Calculated properties

crystal  symmetry  case  functional  result  experimental value
WTe2  P-6m2  -1% biaxial strain in the (0001) plane  hybrid DFT (HSE06)  theoretical E$_g$ (direct) 1.519 eV  -
Al7 P1 Sb6  I$\bar{4}$m2  +0.5% uniaxial strain along [100]  r2SCANh  theoretical E$_g$ (direct) 1.596 eV  -
Pb4ZnSeTe4  Cm  -  hybrid DFT (HSE06)  theoretical E$_g$ (direct) 1.150 eV  -
C$_{22}$H$_{12}$S$_2$  P2$_1$  at 4 GPa  M06-SX  theoretical E$_g$ (direct) 2.107 eV  -
Al1 Cl4 Cs2 F4 Sc1  I4/mmm  on the lattice of Rb2ScAlF4Cl4  hybrid DFT (HSE06)  theoretical E$_g$ (direct) 6.349 eV  -
Cs3NbO8  I-42m  -  GW (G₀W₀@HSE06)  theoretical E$_g$ (direct) 6.291 eV  -
Mg1 O3 Zn2  P3m1  +2.4% uniaxial strain along [11-20], other dimensions held  GW (G₀W₀@r2SCAN)  theoretical E$_g$ (direct) 2.940 eV  Mg1 O3 Zn2 (alloy, P63mc): band gap 3.99 eV (film, optical transmission)
Ba3 Ca1 F8 O6 W2  P1  -  r2SCAN0  theoretical E$_g$ (direct) 6.394 eV  -
GeO2  C2/m  -  r2SCAN+rVV10  theoretical E$_g$ (direct) 4.385 eV  GeO2 (rutile, P42/mnm): band gap 4.68 eV (10 K, optical absorption)
Cd4 Hg1 S4 Te1  Cm  -0.8% biaxial strain in the (001) plane  mBEEF  theoretical E$_g$ (direct) 0.630 eV  -
C$_{10}$H$_{14}$N$_4$O$_3$  P$\bar{1}$  -  HSE12s  theoretical E$_g$ (direct) 3.611 eV  -
Cu2 Ge1 S4 Sr1  P3$_2$21  +4.5% uniaxial strain along [11-20], other dimensions held  hybrid DFT (HSE06)  theoretical E$_g$ (direct) 2.344 eV  -
antipolar orthorhombic ZrO$_2$  -  +1.5% shear strain between [010] and [001]  GW (G₀W₀@r2SCAN)  theoretical E$_g$ (direct) 5.445 eV  unstrained ZrO2 (monoclinic, P21/c): smallest direct gap 5.3 eV (electron energy loss spectroscopy)
Cd2 Mg4 S5 Se1  P3m1  +3% shear strain between [11-20] and [0001]  GLLB-SC  theoretical E$_g$ (direct) 2.654 eV  -
C$_6$H$_9$N$_3$S$_2$  P2$_1$  -  optB88-vdW  theoretical E$_g$ (direct) 1.697 eV  -
Cl10 H6 Pb4 Si4  P$\bar{1}$  -  TASK  theoretical E$_g$ (direct) 2.885 eV  -
Ga2 Se1 Si1  I$\bar{4}$2d  -  SCAN0  theoretical E$_g$ (direct) 2.627 eV; median photon energy hν for optical transitions 5.232 eV  -
C$_5$H$_8$F$_4$N$_2$O  C2/c  at 0.5 GPa  HSE06+D3(BJ)  theoretical E$_g$ (direct) 6.416 eV  -
C10H8Br2Fe  P21  at 4 GPa  HSE12s  theoretical E$_g$ (direct) 5.525 eV  -
C$_{20}$H$_{17}$ClN$_2$O$_4$  P1  at 2 GPa  PBEsol0  theoretical E$_g$ (direct) 4.869 eV  -
C1 S2  Cmce  at 3 GPa  HSE06+D3(BJ)  theoretical E$_g$ (direct) 3.184 eV; hole conductivity effective mass (directional harmonic mean) 0.737 mₑ  -
Kr  Fm-3m  -  vdW-DF3-opt1  theoretical E$_g$ (direct) 7.054 eV  Kr (solid, Fm-3m): band gap 11.6 eV (single crystal)
Al1 Mn1 Nb1 Rh1  F$\bar{4}$3m  -  hybrid DFT (HSE06)  theoretical E$_g$ (direct) 0.845 eV; Hill shear modulus 139.2 GPa; Hill-averaged Young's modulus 346.6 GPa; elastic tensor component C$_{11}$ 399.4 GPa; elastic tensor component C$_{12}$ 140.4 GPa; elastic tensor component C$_{44}$ 146.1 GPa  -
Cu1 F2 K1 Pb2 S2  P$\bar{4}$m2  on the lattice of Pb2AgCuS2F2  HSE12  theoretical E$_g$ (direct) 3.219 eV  -